DFT results

Li6S2Se (I4/mmm) (-0.75% biaxial strain in the (001) plane) was studied in MN12-SX, where its calculated smallest valence-to-conduction band gap at the same k-point equals 4.219 eV.
hexagonal ZrAu3 (No. 194) was studied in EAM (force field), where its cell volume per atom equals 19 Å^3/atom.
Within rev-vdW-DF2, tetragonal Nb2S (No. 129) (uniaxial strain ∥ [110]: +3%, transverse dimensions constant) is found to have a mean density of states in a window of roughly ±0.2 eV centred on EF of 0.650 states/eV per atom, an elastic strain energy of 12.38 meV per atom and a tension-positive uniaxial stress of 7.732 GPa.
Within rMS-RPBEl, rhombohedral Li2CuRh3S6 (No. 148) is found to have a heat of formation of -0.6 eV per atom.
Within PBEsol, rhombohedral LiSmS2 (No. 166) (sheared by +3.38% between the [0001] and [11-20] axes) is found to have a magnetic moment of 1.2 μB/atom.
orthorhombic CaPbTi2O6 (No. 25) was studied in r²SCAN, where its lowest optical-branch frequency at the BZ center (negative for an imaginary mode) equals 83.88 cm-1, its lattice thermal conductivity at 300 K, averaged over x, y and z equals 3.875 W/m-K and its Tr(κL)/3 at 300 K with zero isotopic mass variance equals 3.885 W/m-K.
Within PBEsol, Cu3Au-type NbIr3 ((001) plane strained biaxially by +2.25%) is found to have a lowest optical-branch frequency at the BZ center (negative for an imaginary mode) of 119.8 cm-1.
monoclinic ordered AgSbSe1.5S1.5 (No. 8) was studied in MACE-MPA-0 (machine-learned potential), where its cell volume per atom equals 24 Å^3/atom.
orthorhombic Cd2HgS2Te (No. 44) was studied in PET-OMAD-S (machine-learned potential) (remark: without LO-TO splitting), where its ω_max(Γ) equals 261 cm-1.
Hf2TaN (Cmmm) was studied in r2SCAN+SOC, where its cell volume per atom equals 16 Å^3/atom.
When unstrained HfSiO4 (I41/amd) is measured, the highest zone-centre phonon is 1022 cm⁻¹ (powder, Raman spectroscopy). HfSiO4 (I41/amd) (+1% biaxial strain in the (001) plane) was studied in r²SCAN (remark: without LO-TO splitting), where its ω_max(Γ) equals 1013 cm-1.
Within PBEsol, shirokshinite (K0.5Na0.5MgSi2O5F) (uniaxial strain ∥ [100]: -4.5%, transverse dimensions constant) is found to have a lowest optical-branch frequency at the BZ center (negative for an imaginary mode) of 86.60 cm-1, a mean clamped-ion dielectric constant of 2.517 and a n∞ (orientational average) of 1.587.
rhombohedral ordered GaP0.2As0.6Sb0.2 (No. 160) was studied in r²SCAN (remark: without LO-TO splitting), where its ω_max(Γ) equals 360 cm-1.
monoclinic Ge2Te5 (No. 12) was studied in WC (remark: doubtful: it includes the strain energy of another functional's geometry), where its heat of formation equals 0.0 eV per atom.
trigonal AlPSiS (No. 156) was studied in r2SCAN+D3(BJ), where its harmonic mean of the directional hole effective masses equals 0.554 m_0.
Within PBEsol, tetragonal In2SnSe (No. 122) is found to have an arithmetic mean of the Voigt and Reuss shear moduli of 15.66 GPa, a Young's modulus (Voigt–Reuss–Hill average) of 41.50 GPa, an elastic modulus C11 of 51.13 GPa, an elastic modulus C12 of 34.15 GPa, an elastic modulus C13 of 32.71 GPa and an elastic modulus C33 of 54.83 GPa.
Within BEEF-vdW, hexagonal SrZnSb (No. 194) is found to have a cell volume per atom of 29 Å^3/atom.
Within r²SCAN, rhombohedral Y3NO3 (No. 166) is found to have a cell volume per atom of 16 Å^3/atom.
Within HSE06, monoclinic ordered InP0.375As0.5Sb0.125 (No. 6) is found to have a calculated smallest valence-to-conduction band gap at the same k-point of 0.341 eV and a harmonic mean of the directional hole effective masses of 0.104 m_0.
In the lab, unstrained AlN (P63mc) shows an electronic permittivity of 4.6 and a refractive index of 2.15 (infrared). cubic aluminum nitride (No. 225) (ε_biax = -3.6% in the (001) plane, all other strains zero) was studied in r²SCAN, where its lowest optical-branch frequency at the BZ center (negative for an imaginary mode) equals 441.1 cm-1, its mean clamped-ion dielectric constant equals 4.578, its n∞ (orientational average) equals 2.140 and its birefringence (ne − no) equals 0.037.
Within vdW-DF-C09, monoclinic MnSnS4 (No. 10) (sheared by +3% between the [010] and [001] axes) is found to have a mean density of states in a window of roughly ±0.2 eV centred on EF of 0.150 states/eV per atom, a near-EF spin polarization of -9.06 % and a highest spin magnetic moment among all atomic sites of 2.864 Bohr magnetons.
WCoGe (P63mc) was studied in PBEsol, where its calculated band gap Eg equals 0.0 eV.
Within r²SCAN, tetragonal LaMg2Zn2 (No. 139) (in the unit cell of SrMg2Zn2) is found to have a ρλ along the c-axis of 14.67 10⁻¹⁶ Ω m².
tetragonal SnAuAgIn (No. 119) was studied in PBEsol, where its lowest optical-branch frequency at the BZ center (negative for an imaginary mode) equals 47.83 cm-1.
trigonal Ge4SiC3 (No. 156) was studied in PBEsol, where its heat of formation equals 0.4 eV per atom.
monoclinic Ti2Bi5S12 (No. 12) was studied in r²SCAN, where its D_calc equals 5.515 g/cc, its mean NN distance equals 2.592 Å, its lattice parameter a equals 15.44 Å, its b lattice parameter equals 7.126 Å, its c lattice constant equals 8.679 Å and its β (conventional cell) equals 105.9 deg.
rhombohedral NiB4 (No. 166) ((0001) plane strained biaxially by +1%) was studied in r²SCAN, where its lowest optical-branch frequency at the BZ center (negative for an imaginary mode) equals 279.4 cm-1.
tetragonal La6MnZnN2 (No. 139) (ε_biax = +2.4% in the (110) plane, all other strains zero) was studied in r²SCAN (remark: doubtful), where its elastic strain energy equals 9.805 meV per atom and its mean biaxial stress (tension positive) equals 2.463 GPa.
tetragonal cadmium orthogermanate (No. 121) was studied in PBEsol, where its bulk modulus equals 69 GPa.
Within r²SCAN, monoclinic scandium niobate (No. 12) (ε_biax = +2.4% in the (001) plane, all other strains zero) is found to have an elastic strain energy of 19.15 meV per atom and a mean biaxial stress (tension positive) of 8.685 GPa.
Within r²SCAN, monoclinic Lu2BiAsO8 (No. 5) ((001) plane strained biaxially by -1.2%) (remark: doubtful: two programs disagree under PBEsol) is found to have a shortest As–X distance (X in the first shell) of 1.697 Å.
hexagonal Nb3N (No. 187) was studied in rMS-RPBEl, where its calculated band gap Eg equals 0.0 eV.